Calculations on Mn7O8 in No. 225 with r2SCAN+U yield a total magnetic moment per atom of 0.20 μ_B/atom.

Calculations on Ba2HfO4 in I4/mmm with DD-r2SCANH with spin-orbit coupling yield a computed energy gap of 5.80 eV.

With r2SCAN+rVV10, we obtain for Ga2ZrS4 in No. 156 a density ρ of 3.81 g cm⁻³, an E_hull (compound itself excluded from the hull) of 7 meV/atom and a cohesive energy (E_coh) of 4.68 eV atom⁻¹.

With r²SCAN, we obtain for Na2MnIrO6 in R3 a total magnetic moment per atom of 0.00 μ_B/atom.

Calculations on Tl2PbO2 in P-3m1 with r2SCAN+rVV10 yield a total magnetic moment per atom of 0.00 μ_B/atom.

With r²SCAN, we obtain for CsBi2F7 in No. 65 a density ρ of 6.24 g cm⁻³, an E_hull (compound itself excluded from the hull) of 51 meV/atom and a cohesive energy (E_coh) of 3.80 eV atom⁻¹.

With r2SCAN+rVV10, we obtain for Cs2CuO2 in No. 135 a largest atomic magnetic moment of 0.58 μB, a saturation magnetisation μ_0M_s of 0.00 T and a FM stabilisation energy against the most favourable competing order of -8 meV per magnetic atom.

With HSE06, we obtain for CsBe2(BO3)F2 in R32 an atomic volume of 13.8 A^3/atom. As measured, it has a volume of 13.58 Å³/atom (293 K, diffraction).

Calculations on RbTl4F5 in No. 87 with HSE06 yield a computed minimum vertical gap between the valence and conduction bands of 3.69 eV.

Calculations on niobium dioxide in No. 88 with r²SCAN yield an E_f of -2.79 eV atom⁻¹. When NbO2 (deformed rutile, I41/a) is measured, the formation enthalpy is -187.8 kcal/mol, or -2.715 eV/atom (298.15 K, third-law analysis of data at 1100-1300 K, equilibrium with Nb).

With r2SCAN+U, we obtain for MnV2O5 in No. 15 a density ρ of 4.64 g cm⁻³ and an E_hull (compound itself excluded from the hull) of 17 meV/atom.

With HSE06, we obtain for cryolite-type sodium hexafluoroscandate a computed energy gap of 9.15 eV.